DFT results

With MACE-MPA-0 (machine-learned potential), we obtain for scandium tantalate (ScTaO4) (space group I-4m2) a mean atomic volume of 13.5 Å³ per atom.
Calculations on Ag2Cu3InSn2 (space group Pm) (-1% biaxial strain in the (100) plane) with PBE yield a mean atomic volume of 18.5 Å³ per atom.
Calculations on HfSi4C5 (space group R3m) with GFN1-xTB (tight binding) yield a mean atomic volume of 12.3 Å³ per atom.
Calculations on KLaHf2O6 (space group P4/mmm) with r2SCAN yield a mean atomic volume of 13.7 Å³ per atom.
With PET-MAD-S 1.6 (machine-learned potential), we obtain for YNbCS (space group R3m) (at 6 GPa) a mean atomic volume of 15.3 Å³ per atom.
With MACE-MPA-0 (machine-learned potential), we obtain for scandium aluminate (ScAlO3) (space group R32) a mean atomic volume of 10.3 Å³ per atom. Experiment gives ScAlO3 (Pnma) a volume of 9.30 Å³/atom (diffraction).
With SevenNet-l3i5+D3(BJ) (machine-learned potential), we obtain for AlB6N7 (space group Fmm2) a mean atomic volume of 9.8 Å³ per atom.
With MEAM (force field), we obtain for Co7Cu (space group C2/m) (+0.5% [001] uniaxial strain) a mean atomic volume of 11.2 Å³ per atom.
Calculations on InBP2 (space group P-6m2) with LDA yield a mean atomic volume of 21.8 Å³ per atom.
With PET-OMat-S (machine-learned potential), we obtain for ordered Sn0.25Si0.75 (space group P-3m1) ((10-10) in-plane biaxial strain of -1%) a mean atomic volume of 23.6 Å³ per atom.
Calculations on ordered HgS0.5Se0.5 (space group P3m1) ((0001) in-plane biaxial strain of +1.2%) with LDA yield a mean atomic volume of 26.8 Å³ per atom.
Calculations on Hf4TiTa5Si6 (space group P3) with PBEsol yield a mean atomic volume of 16.5 Å³ per atom.